Crystal & Symmetry & Functional & Result & measured \\
\hline
CeB4 & P4/mbm, tetragonal & revPBE+D3 & average volume per atom 10.1 Å³ per atom & volume 10.62 Å³/atom (diffraction) \\
2-MnP4 & P-1 & revPBE & magnetization M 0.00 μ_B/atom & - \\